Compound, Space group, System, Functional, Remark, Highest phonon wavenumber at q = 0 (without LO–TO splitting) [cm⁻¹], expt.
wurtzite beryllium sulfide, #186, at a pressure of 5 GPa, PBE, without LO-TO splitting, 630, -
CuO (cupric oxide), #131, "uniaxial strain ∥ [110]: +2%, transverse dimensions constant", AM05, without LO-TO splitting, 539, "unstrained CuO (monoclinic (tenorite), C2/c): highest zone-centre phonon = 625 cm⁻¹ (powder, 300 K, Raman spectroscopy)"
Ga2AlAs3, #156, -, PBEsol, without LO-TO splitting, 363, -
Ag4FCl3, #123, -, GFN1-xTB (tight binding), without LO-TO splitting, 303, -
BaSrTi2O6 (BST50), #8, "ε_biax = +4.5% in the (001) plane, all other strains zero", PBEsol, without LO-TO splitting, 668, -
w-boron nitride, -, biaxially strained by -2.25% in the (0001) plane, PBEsol, without LO-TO splitting, 1147, "unstrained BN (hexagonal, AA' stacking, P63/mmc): highest zone-centre phonon = 1366 cm⁻¹ (Raman spectroscopy)"
CdPbAs2, #115, at a pressure of 8 GPa, PBE, without LO-TO splitting, 233, -
KTaS3, #161, -, vdW-DF-cx, without LO-TO splitting, 490, -
AgPtCu2Al8, #21, -, MACE-MPA-0 (machine-learned potential), without LO-TO splitting, 303, -
TiAgAl2, P4/mmm, at 4.5 GPa, EAM (force field), doubtful: it relaxed to a cell whose proportions differ from the given one's by over 8%; without LO-TO splitting, 302, -
ordered Sn1.5Ge0.5C, #156, -, PET-MAD-S 1.6 (machine-learned potential), without LO-TO splitting, 598, -
Y2Se2HI, Pmm2, -, PET-MAD-S 1.6 (machine-learned potential), without LO-TO splitting, 1262, -
LiNiGa2, #225, constrained to the LiPtGa2 lattice, MACE-MPA-0 (machine-learned potential), without LO-TO splitting, 323, -
Sn2GeC, #156, -, PET-MAD-S 1.6 (machine-learned potential), without LO-TO splitting, 584, -
HgZnS2, P3m1, +1% biaxial strain in the (10-10) plane, PBEsol, without LO-TO splitting, 319, -
hcp tin, -, at a pressure of 4.5 GPa, PBE, without LO-TO splitting, 122, "Sn (β-Sn, I41/amd): highest zone-centre phonon = 126.6 cm⁻¹ (Γ5 mode, zero-pressure value of fit to pressure data, Raman spectroscopy)"